Calculated properties

compound	space group	system	theory	remark	calculated bandgap [eV]	lab value
Ca12Al14O33 (calcium aluminum oxide)	I-4	r²SCAN-relaxed geometry	G0W0 from HSE06	-	4.3	Ca12Al14O33 (C12A7, I-43d): band gap 7.0 eV
MnSiO3	P21/c	-	HSE	-	4.2	-
rhodochrosite (MnCO3)	R-3c	-	r2SCANh	-	4.9	-
spinel CdS4Tm2	-	r²SCAN-relaxed geometry	CAM-B3LYP	4f levels left out	4.9	band gap 2.4 eV (spinel)
demicheleite-(I) (BiIS)	-	-	PBE0	it relaxed far from the starting structure	3.2	band gap 1.59 eV
AgInTe2	I-42d	-	revPBE	-	0.1	band gap 0.97 eV (chalcopyrite, 300 K)
Ba3V2O8	R-3m	on the r2SCAN structure	DD-RSH-CAM with spin-orbit coupling	-	7.2	optical gap 4.0 eV (rhombohedral, fundamental absorption boundary, optical absorption)
alpha-Bi2O3	P21/c	-	GGA-PBEsol	-	2.2	band gap 2.8 eV (α, monoclinic)
BiCu3S3 (bismuth copper sulfide)	P212121	-	PBE+D3	it relaxed far from the starting structure	0.4	band gap 1.2 eV (indirect, approximate, optical absorption)
2H-Se2W	-	based on the r²SCAN-rVV10 crystal structure	an optimally tuned hybrid with spin-orbit coupling	-	1.3	band gap 1.2 eV (layer-type)
CdI2-type I2Mg	P-3m1	-	BEEF-vdW	-	3.7	-
monoclinic MoO2	P21/c	-	HSE06+D3	-	0.3	-
C6CrO6	Pnma	-	HSEsol	-	5.0	-
2-MnP4	P-1	r²SCAN-relaxed geometry	CAM-B3LYP	-	4.4	MnP4 (monoclinic 8-layer (8L), C2/c): band gap 0.28 eV (single crystal, thermal gap, twice the resistivity activation energy, resistivity vs temperature)
TbInO3 (terbium indium oxide)	P63cm	r²SCAN-relaxed geometry	G0W0 from HSE06	4f levels left out	4.4	-
orthoferrite FeO3Y	-	r2SCAN+U relaxed structure	GLLB-SC	-	5.4	band gap 2.6 eV